First-principles data

Experimentally, ZrAl3 (I4/mmm) has a Poisson's ratio of 0.19 (single crystal) and a Debye temperature of 577 K (single crystal, 295 K, from elastic constants, ultrasonic velocities). At the DFT (PBE) level, L12 ZrAl3 (space group Pm-3m, #221) shows a C44 of 72.79 GPa, a Poisson's ratio νH in the Hill approximation of 0.238, an isotropic aggregate VP of 6.791 km/s, a S-wave velocity of the polycrystalline material of 3.982 km/s and a Debye temperature (elastic) of 508.4 K.

According to PET-OMAD-S (machine-learned potential), TiIr3 (space group I4/mmm, #139) has a C44 of 216.2 GPa, a Poisson's ratio νH in the Hill approximation of 0.248, an isotropic aggregate VP of 5.420 km/s, a S-wave velocity of the polycrystalline material of 3.135 km/s and a Debye temperature (elastic) of 428.8 K.

Experimentally, MgO (Fm-3m) has a C44 of 156.13 GPa (single crystal, 298 K), a Poisson's ratio of 0.18 (295 K, Voigt-Reuss-Hill average of measured elastic constants), a longitudinal speed of sound of 9.68 km/s (periclase, 298 K, isotropic average from elastic moduli), a transverse speed of sound of 6.05 km/s (298 K) and a Debye temperature of 950 K (from elastic constants, approximate value). At the DFT (PBEsol) level, MgO (space group Fm-3m, #225) shows a C44 of 146.0 GPa, a Poisson's ratio νH in the Hill approximation of 0.187, an isotropic aggregate VP of 9.608 km/s, a S-wave velocity of the polycrystalline material of 5.963 km/s and a Debye temperature (elastic) of 929.8 K.

In the lab, unstrained C (graphite, P63/mmc) shows a C44 of 4 GPa (velocity of sound) and a Poisson's ratio of 0.31 (polycrystal, 298 K, isotropic graphite, extrapolated to zero porosity). According to rev-vdW-DF2, graphite (C) (space group P63/mmc) (+2.4% biaxial strain in the (0001) plane) has a C44 of 18.32 GPa, an E_strained − E_unstrained of 35.30 meV atom⁻¹, a direction-averaged in-plane stress σip (positive for tension) of 26.56 GPa and a Poisson's ratio νH in the Hill approximation of 0.144.

According to PET-MAD-S 1.6 (machine-learned potential), ordered Ta0.5Nb0.5ZrN2 (space group P-6m2, #187) has a C44 of 166.9 GPa, a Poisson's ratio νH in the Hill approximation of 0.200, an isotropic aggregate VP of 7.111 km/s, a S-wave velocity of the polycrystalline material of 4.353 km/s and a Debye temperature (elastic) of 638.5 K.

According to DFT-LDA, W3Ni (space group Pm-3m) has a C44 of 167.2 GPa, a Poisson's ratio νH in the Hill approximation of 0.364, an isotropic aggregate VP of 4.893 km/s, a S-wave velocity of the polycrystalline material of 2.265 km/s and a Debye temperature (elastic) of 314.9 K.

At the DFT (PBEsol) level, half-Heusler TiPdGe shows a C44 of 76.91 GPa, a Poisson's ratio νH in the Hill approximation of 0.337, an isotropic aggregate VP of 5.484 km/s, a S-wave velocity of the polycrystalline material of 2.719 km/s and a Debye temperature (elastic) of 353.5 K.

According to PET-OMAD-S (machine-learned potential), ScAlN2 (space group R-3m) has a C44 of 129.4 GPa, a Poisson's ratio νH in the Hill approximation of 0.232, an isotropic aggregate VP of 9.950 km/s, a S-wave velocity of the polycrystalline material of 5.881 km/s and a Debye temperature (elastic) of 908.7 K.